crystal, symmetry, case, observed, method, remark, result
InZnIO₆, No. 102, -, -, r2SCAN+rVV10, -, density 6.42 g/cm³; cohesive energy 3.65 eV/atom
Hg dopant in GaN, -, -, -, "HSE06 configuration-coordinate curves (equal parabolas), with PBE+U band edges corrected to HSE06", -, barrier to hole capture 0.644 eV
"Si: the Si(001) surface with 1 Cl, 1 Ge and 3 H added, structure da547d", -, -, -, our DFT code (PBEsol), -, energy from the start -0.63 eV
NaBaScGe2O7, P-1, -, -, GGA-PBEsol, -, formation energy -2.42 eV/atom
La3PS3, R3c, -, -, HSE, -, computed least direct gap 1.63 eV
hexagonal AlYO₃, No. 194, -, -, HSE, -, computed band gap 5.35 eV
Co₂RbCsO₄, No. 82, -, -, r2SCAN+U, -, density 4.84 g/cm³; energy above competing phases 19 meV/atom
Ruddlesden–Popper PbCs₂I₂Cl₂, -, -, -, "r2SCAN+rVV10, with faces that a learned potential relaxed and DFT didn't", -, "formation energy of a 5 nm particle, from slabs that a learned potential relaxed and DFT didn't -1.624 eV per atom"
NiBaAs (100), No. 64, nonmagnetic calculation, -, r²SCAN, -, surface energy 0.61 J/m2
KNa3WO5, P-1, -, -, r²SCAN, -, formation energy -2.14 eV/atom
"TiN: the TiN(001) surface with 3 Al added and 1 N removed, structure 70831b", -, -, -, r²SCAN, -, energy from the start -0.34 eV
CuNiHoSi₂, No. 129, interstitial H atom, -, r²SCAN, 4f moments left out, binding energy of one added H atom -0.36 eV; volume that one added H atom takes up 2.0 Å³; change of the cell's net moment with one H atom added 0.00 μB
"NV⁻ in diamond at (+1.5, −0.5, 0)% strain, 1.45% ¹³C", -, -, -, "Our DFT code (PBE, 216 sites) and PyCCE", -, contact coupling a of ¹³C at C1 112 MHz; nuclear memories per centre 0.514; Ramsey time T2* 1.08 µs
HfZrGe2, P21/m, -, -, r²SCAN, -, net magnetic moment 0.00 μB/atom
KAs4O6Cl, P6/mmm, -, -, r2SCAN+rVV10, -, computed band gap 3.92 eV
"CuInSe2, doped with 10^19 cm⁻³ Zn, grown at 950 °C with anion share 0.85 and copper share 1", -, -, -, our DFT code (r2SCAN), -, acceptor level 0.0386 eV; log10 of the solubility per cm³ 21.44; supersaturation -0.637 eV
ZrBaN₂, No. 129, -, "band gap = 1.97 eV (polycrystal, optical absorption edge)", r2SCAN+rVV10, -, computed band gap 1.43 eV
Pb₇Tl₃Pd₆Cs₂, No. 6, -, -, r2SCAN+rVV10, -, density 10.31 g/cm³; energy above competing phases 49 meV/atom; cohesive energy 3.40 eV/atom; states at Fermi level 0.55 per eV per atom
La₅P₄Se (105), No. 71, -, -, r2SCAN+rVV10, -, work function 3.03 eV
Ga₃Ni₂Ac, No. 63, -, -, r²SCAN, -, density 8.84 g/cm³; energy above competing phases -9 meV/atom; cohesive energy 4.11 eV/atom; states at Fermi level 0.44 per eV per atom
GaNiSc₃, No. 12, -, -, r²SCAN, -, formation energy -0.48 eV/atom
TlSi₂P₃, No. 115, -, -, r2SCAN+rVV10, -, formation energy -0.05 eV/atom
rock-salt YBi, Fm-3m, (100) surface, -, r2SCAN+rVV10, -, surface energy 0.69 J/m2
ordered Hf₀.₅Zr₀.₅O₂ (101), No. 4, -, -, r²SCAN, -, surface energy 1.69 J/m2
IrPtSi, Pnma, (001) surface, -, r²SCAN, -, surface energy 1.78 J/m2
Sn₂Ni₃Sc₂, No. 160, "neutral Ni monovacancy, nickel chemical potential at its upper limit", -, r²SCAN, -, formation energy -0.01 eV
"ZnSe incorporating 42% ZnS and 10^15.6 nitrogen atoms per cm³, grown at 600 °C with anion share 0.22 under a hydrogen pressure of 10^0 bar and subsequently heat-treated at 450 °C", -, -, -, VASP (PBEsol with hybrid band edges), "hydrogen from H2 or its compound with the anion, whichever gives it the lower chemical potential", log10 of the holes per cm³ 14.52; log10 of the compensating charge per cm³ 12.72
AuPb2, I4/mcm, (100) surface, -, GGA-PBE, -, work function 3.79 eV
"4H-SiC, doped with 10^20.7 cm⁻³ Al, grown at 2200 °C with anion share 1", -, -, -, our DFT code (r2SCAN), -, log10 of the holes per cm³ 20.70; acceptor level 0.160 eV; log10 of the solubility per cm³ 20.65; supersaturation 0.0489 eV
Na₅N₃Cl₄, No. 166, -, -, DD-RSH-CAM, -, computed excess of the least direct gap over the band gap by DD-RSH-CAM 0.00 eV
ordered Mg₀.₅Cd₀.₅Te, No. 160, -, -, HSE, -, computed band gap 2.16 eV
Ge center in Al₃₅Ga₁₂B₁N₄₈ at −2% lattice strain, -, -, -, "VASP (PBEsol, Makov-Payne)", -, (+/−) depth -0.0875 eV; correlation energy U 0.279 eV; optical ionisation energy 1.25 eV